DFT results

rev-vdW-DF2 predicts that BN [P-6m2] has an elastic constant C33 of 34.91 GPa, an elastic constant C44 of 5.89 GPa and a Poisson's ratio (Hill average) of 0.220. In experiments on BN (cubic, F-43m), the Poisson's ratio is 0.15.
PBEsol gives Hf2ZrTiN4 [I4/mmm, #139] an elastic constant C33 of 610.5 GPa, an elastic constant C44 of 131.0 GPa, a Poisson's ratio (Hill average) of 0.248, a longitudinal speed of sound in a polycrystal of 6.990 km/s, a transverse speed of sound in a polycrystal of 4.045 km/s and an elastic Debye temperature of 600.2 K.
PBEsol predicts that wurtzite ZnO [P63mc] has an elastic constant C33 of 213.3 GPa, an elastic constant C44 of 36.26 GPa, a Poisson's ratio (Hill average) of 0.372, a longitudinal speed of sound in a polycrystal of 5.925 km/s, a transverse speed of sound in a polycrystal of 2.673 km/s and an elastic Debye temperature of 393.6 K. Experiment gives ZnO (P63mc) a C33 of 210.9 GPa (zincite, single crystal, 298 K), a C44 of 42.5 GPa (hexagonal (6mm), single crystal), a Poisson's ratio of 0.358 (hexagonal, polycrystal, 293 K), a longitudinal speed of sound of 6.4 km/s (300 K), a transverse speed of sound of 2.803 km/s (zincite, polycrystal, 298 K, 99% dense, ultrasonic interferometry) and a Debye temperature of 440 K (calorimetric, adiabatic calorimetry below 20 K).
PBEsol gives Hf2ZrC2N [P-3m1, #164] an elastic constant C33 of 488.4 GPa, an elastic constant C44 of 200.4 GPa, a Drude plasma energy (mean over directions) of 5.283 eV, a Drude plasma energy (in the basal plane) of 5.757 eV, a Drude plasma energy (along c) of 4.175 eV and a resistivity times mean free path, ρλ (mean over directions) of 15.69 10⁻¹⁶ Ω m².
PBEsol predicts that Zr2TaNbN4 [P-6m2, #187] has an elastic constant C33 of 598.7 GPa, an elastic constant C44 of 147.0 GPa, a Poisson's ratio (Hill average) of 0.262, a longitudinal speed of sound in a polycrystal of 7.441 km/s, a transverse speed of sound in a polycrystal of 4.224 km/s and an elastic Debye temperature of 628.0 K.
PBEsol gives TiAgCuW [P4mm] an elastic constant C33 of 220.6 GPa, an elastic constant C44 of 63.62 GPa, a Drude plasma energy (mean over directions) of 4.832 eV, a Drude plasma energy (in the basal plane) of 5.234 eV, a Drude plasma energy (along c) of 3.904 eV and a resistivity times mean free path, ρλ (mean over directions) of 9.317 10⁻¹⁶ Ω m².
PBEsol gives In2AlN3 [P3m1, #156] an elastic constant C33 of 311.4 GPa, an elastic constant C44 of 52.62 GPa, a Poisson's ratio (Hill average) of 0.316, a Vickers hardness (empirical estimate) of 9.676 GPa, a longitudinal speed of sound in a polycrystal of 6.279 km/s and a transverse speed of sound in a polycrystal of 3.260 km/s.
PBEsol predicts that delafossite AgInO2 (biaxially strained by -1% in the (0001) plane) has an elastic constant C33 of 334.8 GPa, an elastic constant C44 of 10.17 GPa, an energy relative to the unstrained cell of 2.176 meV/atom, a mean in-plane stress, positive in tension of -2.014 GPa and a Poisson's ratio (Hill average) of 0.389.
r2SCAN predicts that WGeSi [I4mm, #107] has an elastic constant C33 of 468.7 GPa, an elastic constant C44 of 186.0 GPa, a Poisson's ratio (Hill average) of 0.174, a longitudinal speed of sound in a polycrystal of 6.327 km/s, a transverse speed of sound in a polycrystal of 3.976 km/s and an elastic Debye temperature of 537.9 K.
PBEsol gives chalcopyrite AgGaS2 [I-42d] an elastic constant C33 of 85.49 GPa, an elastic constant C44 of 26.94 GPa, a Poisson's ratio (Hill average) of 0.363, a longitudinal speed of sound in a polycrystal of 4.606 km/s, a transverse speed of sound in a polycrystal of 2.137 km/s and an elastic Debye temperature of 260.0 K. Experiment gives it a C33 of 75.8 GPa (tetragonal, single crystal, 298 K), a C44 of 24.1 GPa (chalcopyrite, Brillouin scattering), a Poisson's ratio of 0.37 and a Debye temperature of 255 K (T → 0 K).
PBEsol predicts that tetragonal PbTiO3 [P4mm, #99] (biaxially strained by -2% in the (001) plane) has an elastic constant C33 of 46.61 GPa, an elastic constant C44 of 47.93 GPa, an energy relative to the unstrained cell of 2.948 meV/atom, a mean in-plane stress, positive in tension of -1.952 GPa, a Poisson's ratio (Hill average) of 0.267 and a longitudinal speed of sound in a polycrystal of 4.085 km/s. Experimentally, unstrained PbTiO3 (P4mm) has a C33 of 60 GPa (single crystal, Brillouin scattering). Experimentally, unstrained PbTiO3 (perovskite, P4mm) has a C44 of 65 GPa (300 K, Brillouin scattering). Experimentally, unstrained PbTiO3 (tetragonal perovskite, P4mm) has a Poisson's ratio of 0.2.
PBEsol gives TlInS2-II an elastic constant C33 of 83.72 GPa, an elastic constant C44 of 27.03 GPa, a Poisson's ratio (Hill average) of 0.302, a longitudinal speed of sound in a polycrystal of 3.619 km/s, a transverse speed of sound in a polycrystal of 1.929 km/s and an elastic Debye temperature of 224.2 K.
PBEsol gives hexagonal close-packed Mg an elastic constant C33 of 70.71 GPa, an elastic constant C44 of 19.26 GPa, a longitudinal speed of sound in a polycrystal of 6.022 km/s, a transverse speed of sound in a polycrystal of 3.365 km/s and an elastic Debye temperature of 395.1 K. As measured, Mg (P63/mmc) has a C33 of 61.55 GPa (hexagonal, single crystal, 298 K), a C44 of 16.8 GPa (hcp, single crystal, 298 K), a longitudinal speed of sound of 5700 m/s (hcp, 293 K), a transverse speed of sound of 3.1 km/s (293 K) and a Debye temperature of 326 K.
PBEsol predicts that MgGeN2 [R-3m, #166] (+0.8% axial strain in the [0001] direction) has an elastic constant C33 of 425.8 GPa, an elastic constant C44 of 124.8 GPa, an energy relative to the unstrained cell of 0.725 meV/atom, a uniaxial stress, positive in tension of 3.353 GPa, a Poisson's ratio (Hill average) of 0.191 and a longitudinal speed of sound in a polycrystal of 8.483 km/s.
PBEsol gives NaSbTe2 [R-3m, #166] an elastic constant C33 of 40.75 GPa, an elastic constant C44 of 18.42 GPa, a Poisson's ratio (Hill average) of 0.263, a longitudinal speed of sound in a polycrystal of 3.180 km/s, a transverse speed of sound in a polycrystal of 1.802 km/s and an elastic Debye temperature of 190.1 K.
PBEsol predicts that ScAlN2 [R-3m, #166] has an elastic constant C33 of 509.7 GPa, an elastic constant C44 of 143.7 GPa, a Poisson's ratio (Hill average) of 0.220, a longitudinal speed of sound in a polycrystal of 10.24 km/s, a transverse speed of sound in a polycrystal of 6.137 km/s and an elastic Debye temperature of 946.6 K.
PBEsol gives AlB2-type TiB2 an elastic constant C33 of 474.4 GPa, an elastic constant C44 of 275.6 GPa, a Poisson's ratio (Hill average) of 0.121, a longitudinal speed of sound in a polycrystal of 11.67 km/s, a transverse speed of sound in a polycrystal of 7.662 km/s and an elastic Debye temperature of 1230 K. Experiment gives it a C33 of 432 GPa (single crystal, dynamic resonance), a C44 of 260 GPa (single crystal, dynamic resonance), a Poisson's ratio of 0.11 (298 K), a longitudinal speed of sound of 11.3 km/s (ceramic, ultrasonic velocity), a transverse speed of sound of 7.31 km/s (typical polycrystalline ceramic, density 4.48 g/cm3) and a Debye temperature of 842 K.
PBE predicts that α-cristobalite GeO2 [P41212] has an elastic constant C33 of 41.82 GPa, an elastic constant C44 of 41.71 GPa, a Poisson's ratio (Hill average) of 0.085, a longitudinal speed of sound in a polycrystal of 3.765 km/s, a transverse speed of sound in a polycrystal of 2.536 km/s and an elastic Debye temperature of 329.1 K. In experiments on GeO2 (amorphous), the Poisson's ratio is 0.192 and the Debye temperature is 309 K (low-temperature limit). In experiments on GeO2 (rutile, P42/mnm), the longitudinal speed of sound is 8.56 km/s (293 K, Hill average of single-crystal elastic constants, ultrasonic pulse) and the transverse speed of sound is 4.9 km/s (298 K).
PBEsol predicts that YAgSb2 [P4/nmm] has an elastic constant C33 of 88.38 GPa, an elastic constant C44 of 38.97 GPa, a Poisson's ratio (Hill average) of 0.284, a longitudinal speed of sound in a polycrystal of 4.030 km/s, a transverse speed of sound in a polycrystal of 2.214 km/s and an elastic Debye temperature of 256.6 K.
PBEsol gives TiNb2N3 [P-6m2, #187] an elastic constant C33 of 800.0 GPa, an elastic constant C44 of 168.7 GPa, a Drude plasma energy (mean over directions) of 2.758 eV, a Drude plasma energy (in the basal plane) of 3.229 eV, a Drude plasma energy (along c) of 1.403 eV and a resistivity times mean free path, ρλ (mean over directions) of 20.28 10⁻¹⁶ Ω m².
PBEsol predicts that hexagonal diamond Si (under 2 GPa) has an elastic constant C33 of 222.8 GPa, an elastic constant C44 of 46.93 GPa, a Poisson's ratio (Hill average) of 0.251, a longitudinal speed of sound in a polycrystal of 8.789 km/s, a transverse speed of sound in a polycrystal of 5.066 km/s and an elastic Debye temperature of 621.0 K. As measured, Si (Fd-3m) at ambient pressure has a Poisson's ratio of 0.22 (polycrystal, polysilicon), a longitudinal speed of sound of 8.97 km/s, a transverse speed of sound of 5420 m/s (average value) and a Debye temperature of 658 K (value at 0 K).
PBEsol predicts that delafossite YCuO2 [R-3m] has an elastic constant C33 of 288.7 GPa, an elastic constant C44 of 14.00 GPa and a Poisson's ratio (Hill average) of 0.372.
PBEsol predicts that defect chalcopyrite HgAl2Se4 has an elastic constant C33 of 53.72 GPa, an elastic constant C44 of 29.63 GPa, a Poisson's ratio (Hill average) of 0.267, a longitudinal speed of sound in a polycrystal of 3.451 km/s, a transverse speed of sound in a polycrystal of 1.946 km/s and an elastic Debye temperature of 219.4 K.
PBEsol predicts that GeSi3 [P-4m2, #115] (biaxially strained by -0.8% in the (001) plane) has an elastic constant C33 of 154.2 GPa, an elastic constant C44 of 71.49 GPa, an energy relative to the unstrained cell of 1.382 meV/atom, a mean in-plane stress, positive in tension of -1.357 GPa, a Poisson's ratio (Hill average) of 0.232 and a longitudinal speed of sound in a polycrystal of 7.327 km/s.
r2SCAN gives RhPtNiAl3 [P4mm, #99] an elastic constant C33 of 230.6 GPa, an elastic constant C44 of 114.4 GPa, a Poisson's ratio (Hill average) of 0.341, a longitudinal speed of sound in a polycrystal of 5.614 km/s, a transverse speed of sound in a polycrystal of 2.760 km/s and an elastic Debye temperature of 391.0 K.
r2SCAN predicts that HfNbC2 [I41/amd] has an elastic constant C33 of 595.3 GPa, an elastic constant C44 of 188.9 GPa, a Poisson's ratio (Hill average) of 0.199, a longitudinal speed of sound in a polycrystal of 7.351 km/s, a transverse speed of sound in a polycrystal of 4.509 km/s and an elastic Debye temperature of 650.5 K.
PBEsol predicts that rutile SnO2 [P42/mnm] has an elastic constant C33 of 406.2 GPa, an elastic constant C44 of 89.63 GPa and a Poisson's ratio (Hill average) of 0.301. In experiments on it, the C33 is 449.6 GPa (cassiterite (rutile structure), 298 K), the C44 is 103.1 GPa (cassiterite (rutile structure), 298 K) and the Poisson's ratio is 0.291 (polycrystal, 293 K).
PBEsol gives WMo3 [P4/mmm, #123] an elastic constant C33 of 508.4 GPa, an elastic constant C44 of 116.7 GPa, a Poisson's ratio (Hill average) of 0.303, a longitudinal speed of sound in a polycrystal of 6.084 km/s, a transverse speed of sound in a polycrystal of 3.236 km/s and an elastic Debye temperature of 432.4 K.
PBEsol predicts that Al4PN3 [R3m, #160] has an elastic constant C33 of 342.9 GPa, an elastic constant C44 of 46.02 GPa, a Poisson's ratio (Hill average) of 0.306, a Vickers hardness (empirical estimate) of 9.971 GPa, a longitudinal speed of sound in a polycrystal of 8.817 km/s and a transverse speed of sound in a polycrystal of 4.664 km/s.
PBE predicts that SrZn2As2 [P-3m1] has an elastic constant C33 of 98.56 GPa, an elastic constant C44 of 24.24 GPa, a Poisson's ratio (Hill average) of 0.253, a longitudinal speed of sound in a polycrystal of 4.276 km/s, a transverse speed of sound in a polycrystal of 2.458 km/s and an elastic Debye temperature of 286.0 K.
PBEsol predicts that zircon-type LuVO4 [I41/amd, #141] (under 9 GPa) has an elastic constant C33 of 369.8 GPa, an elastic constant C44 of 48.72 GPa, a Poisson's ratio (Hill average) of 0.363, a longitudinal speed of sound in a polycrystal of 6.323 km/s, a transverse speed of sound in a polycrystal of 2.933 km/s and an elastic Debye temperature of 429.2 K.
PBEsol predicts that Hf2NbCN2 [P3m1] has an elastic constant C33 of 475.3 GPa, an elastic constant C44 of 216.8 GPa, a Drude plasma energy (mean over directions) of 6.660 eV, a Drude plasma energy (in the basal plane) of 7.001 eV, a Drude plasma energy (along c) of 5.919 eV and a resistivity times mean free path, ρλ (mean over directions) of 9.088 10⁻¹⁶ Ω m².